Simulation summary

Gd2Ge2WSiO12 [C2, no. 5]
functional: PBE+U
atomic volume: 12.0 Å3/atom

Al2EuSi2 [P-3m1, no. 164]
functional: DFT-r2SCAN
atomic volume: 21.4 Å3/atom
observed: volume 21.98 Å³/atom (293 K, diffraction)

Ga2SeS2 [Cc, no. 9]
functional: HSEsol
net spin moment: 0.00 μ_B/atom

VCrSr2O6 [Fm-3m, no. 225]
functional: DFT-r2SCAN
net spin moment: 0.00 μ_B/atom